Simulation summary

Within the RPA on the volume (on r2SCAN's orbitals), ordered Mg₀.₅Hg₀.₅Te (I4̄2d) is found to have a volume by the RPA of 33.93 Å³ per atom.
A (312) slab of CdSnSb₂ (I4̄2d) was studied in r2SCAN+rVV10, where its surface energy equals 0.61 J/m2.
Mg₂BN₂Br (C2/c) was studied in r²SCAN, where its bulk modulus equals 75 GPa.
A (331) slab of Heusler Rh₂MnPb was studied in r²SCAN, where its surface energy equals 1.37 J/m2.
NaTlBi₂ (P4/mmm) was studied in r²SCAN, where its net moment equals 0.00 μB/atom.
Within r2SCAN+rVV10, HgGeTe (P3m1) is found to have a volume of 27.0 Å³/atom.
Within r²SCAN, a (100) slab of K₂BaF₄ (I4₁/amd) is found to have an ionization energy of 6.18 eV.
orthorhombic magnesium germanium nitride (Pna2₁) was studied in the RPA on the volume (on r2SCAN's orbitals), where its volume by the RPA equals 11.73 Å³ per atom.
Experiment gives SrMgF4 (Cmcm) a density of 3.9 g/cm³ (X-ray density, X-ray powder diffraction). strontium magnesium tetrafluoride (Cmc2₁) was studied in r²SCAN, where its density equals 3.92 g/cm³, its energy above competing phases equals 18 meV/atom and its cohesive energy equals 5.19 eV/atom.
Within r²SCAN, a (101) slab of Ba₈HfTi₇O₂₄ (I4mm) is found to have a surface energy of 1.30 J/m2.
Within r²SCAN, Ti₃AlB₄ (Pmmm) is found to have a shear modulus of 185.6 GPa and a Young's modulus of 426 GPa.
LaB4 (P4/mbm) was studied in the RPA on the bulk modulus (on r2SCAN's orbitals), where its bulk modulus by the RPA equals 177 GPa.
CaGeTe₂ (Pm) was studied in r2SCAN+rVV10, where its net moment equals 0.00 μB/atom.
Within the RPA on a reaction (on r2SCAN's orbitals, with some energies from r2SCAN+rVV10), Ag₃NbTe₄ (P4̄3m) (remark: with the correction of another form of a product) is found to have an energy given off on taking up O2 by the RPA of 7.20 eV per molecule.
Experimentally, ZnAl2S4 (Fd-3m) has a band gap of 3.5 eV (single crystal, 300 K, optical absorption edge). Within HSE06, spinel zinc aluminum sulfide is found to have a calculated band gap of 3.43 eV.
Within r²SCAN, Nd₂Os₂Ga (Immm) (remark: 4f moments left out) is found to have a net moment of 0.00 μB/atom.
Within r²SCAN, FeCo₈ (I4/mmm) is found to have a largest atomic moment of 2.95 μB, a magnetisation of 2.07 T, a size of the spin polarisation at Fermi level of 60 % and a lead of parallel spins over the best other order of 175.4 meV per magnetic atom.
Within r²SCAN, LiSc₄O₅ (I4/m) is found to have a shear modulus of 115.3 GPa and a Young's modulus of 284 GPa.
alpha-AgGaO2 (R-3m) was studied in the relaxation of a second structure type (r2SCAN), where its calculated change of the functional's gap to the chalcopyrite form equals -0.65 eV and its change of volume to the chalcopyrite form equals 13.0 %.
Ba₄FeNbO₈ (Cmmm) was studied in HSE06, where its largest atomic moment equals 4.02 μB, its magnetisation equals 0.00 T and its lead of parallel spins over the best other order equals -10 meV per magnetic atom.
Within r²SCAN, LiCoMnO₄ (P4₃22) is found to have a largest atomic moment of 2.53 μB, a magnetisation of 0.54 T and a lead of parallel spins over the best other order of 1 meV per magnetic atom.
GaSe₂ (P1̄) was studied in an optimally tuned hybrid with spin-orbit coupling, where its calculated band gap equals 1.75 eV.
Within r²SCAN, cotunnite-type CaH2 (Pnma) is found to have a bulk modulus of 49 GPa.
Bi₄Au₃O₁₂ (Im3̄) (compare: mixture) was studied in BEEF-vdW against the same mixture relaxed again, where its energy in BEEF-vdW above the mixture of its competing phases equals 29 meV per atom.